Calculated properties

Task: estimate the HSE result for NaZn<sub>2</sub>O<sub>4</sub>B (P2<sub>1</sub>/c).
Answer: computed least direct gap 4.14 eV

Task: estimate the HSE result for CdCu<sub>2</sub>SiTe<sub>2</sub>Se<sub>2</sub> (Fmm2).
Answer: computed least direct gap 1.18 eV and computed band gap with spin-orbit coupling 1.05 eV

When HfO2 (monoclinic, P21/c) is measured, the smallest direct gap is 5.61 eV (powder, 300 K, diffuse reflectance). When HfO2 (phase not stated) is measured, the band gap is 5.78 eV.
Task: estimate the HSE result for orthorhombic-I hafnium oxide.
Answer: computed least direct gap 6.13 eV and computed band gap with spin-orbit coupling 5.96 eV

Q: What does r2SCAN0 give for BaRhHf7O16 (P1)?
A: The computed least direct gap is 4.27 eV, the density is 9.18 g/cm³ and the energy above competing phases is 96 meV/atom.

Task: estimate the HSE result for Ga<sub>2</sub>CuAsTe<sub>2</sub> (I-4m2).
Answer: computed least direct gap 0.87 eV and computed band gap with spin-orbit coupling 0.68 eV

Experiment gives Nb2O5 (orthorhombic T-phase, Pbam) a band gap of 3.42 eV (powder, UV-vis spectroscopy). Experiment gives Nb2O5 (orthorhombic, Pbam) a band gap of 3.5 eV. Experiment gives Nb2O5 (phase not stated) a density of 4.7 g/cm³.
Q: What does HSE give for Nb2O5 (Cmcm)?
A: The computed least direct gap is 4.23 eV, the computed band gap with spin-orbit coupling is 4.19 eV, the density is 4.50 g/cm³ and the energy above competing phases is 54 meV/atom.

Q: What does HSE give for FeBiCa<sub>2</sub>S<sub>5</sub> (Pnma)?
A: The computed least direct gap is 2.10 eV and the computed band gap with spin-orbit coupling is 1.76 eV.

Task: estimate the HSE result for Nb<sub>3</sub>InO<sub>9</sub> (P2<sub>1</sub>/m).
Answer: computed least direct gap 4.13 eV